Calculated properties

We ran PBEsol on BaGe5(110) surface in Imma (4.2 Å thick) and found that its calculated E_gap is 0.0 eV. When Sc5GaN6 in P2/m is calculated with HSE06, the calculated E_gap is 1.4 eV. Experiment gives Ag2PbGeS4 (Ama2) a band gap of 1.82 eV (absorption onset). When Ag2PbGeS4 in Aem2 is calculated with PBEsol, the calculated E_gap is 0.0 eV. We ran GW (G0W0@PBEsol) on InGaAsP in I2_12_12_1 and found that its calculated E_gap is 1.0 eV. Measurements on bulk AlPO4 (phase not stated) find an optical gap of 8.1 eV. When the (100) surface of AlPO4 in I-4 (7.6 Å film) is calculated with HSE06@PBE, the calculated E_gap is 5.6 eV. When Zr4TaC5(110) surface in I4/mmm (9.2 Å thick) is calculated with rev-vdW-DF2, the calculated E_gap is 0.0 eV. When LaYSc2O6 in R3 is calculated with HSEsol, the calculated E_gap is 5.8 eV. When MgCdS2 in P3m1 is calculated with HSE06, the calculated E_gap is 3.0 eV. In the lab, InSb (zincblende, F-43m) shows a band gap of 0.18 eV (298 K). When wurtzite InSb is calculated with PBE+D3, the calculated E_gap is 0.0 eV. When ScAlN2(11-20) surface in P3m1 (8.3 Å thick) is calculated with LDA, the calculated E_gap is 2.2 eV. We ran PBEsol on a thin film exposing the (110) face of NiAl (~10 Å thick, outermost Al replaced by Fe) and found that its calculated E_gap is 0.0 eV. We ran HSE06@PBE on elpasolite-type Cs2AgInF6 and found that its calculated E_gap is 4.0 eV. We ran HSE06@PBE on a 2D sheet of WSeTe in P-3m1 (number of layers: 2) and found that its calculated E_gap is 1.2 eV. When Sn2Si3CGe4 in Cm is calculated with PBE, the calculated E_gap is 0.0 eV. As measured, bulk Co3Si (phase not stated) has a band gap of 0 eV (metallic, no gap). We ran WC on Co3Si(0001) surface in P6_3/mmc (7.8 Å thick) and found that its calculated E_gap is 0.0 eV. When Hf3NbN4 in C2/m is calculated with PBEsol, the calculated E_gap is 0.0 eV. Experiment gives CdPSe3 (R-3) a band gap of 2.29 eV. We ran HSE06 on CdPSe3 in R-3 and found that its calculated E_gap is 2.1 eV. When a thin film exposing the (010) face of IrPt (~8 Å thick, outermost Ir replaced by Ag) is calculated with LDA (VWN), the calculated E_gap is 0.0 eV. We ran HSE06 on GeTiO3 in R-3 and found that its calculated E_gap is 2.1 eV. When WMo2(010) surface in Fmmm (9.0 Å thick) is calculated with PBE, the calculated E_gap is 0.0 eV. Measurements on bulk MgTe (β, wurtzite, P63mc) find a band gap of 3.49 eV (direct). When wurtzite MgTe(10-10) surface in P6_3mc (7.9 Å thick) is calculated with HSE06@PBE, the calculated E_gap is 3.3 eV. We ran HSE06 on LiSbO3(11-20) surface in R-3 (5.2 Å thick) and found that its calculated E_gap is 3.6 eV. Experimentally, GaSb (F-43m) has a band gap of 0.7 eV (sphalerite). We ran r2SCAN on zinc-blende GaSb in F-43m and found that its calculated E_gap is 0.4 eV. Measurements on bulk SnO2 (rutile, P42/mnm) find a band gap of 3.5 eV. We ran HSE06@PBE on the (100) facet of cassiterite (SnO2) (12.1 Å thick) and found that its calculated E_gap is 3.0 eV.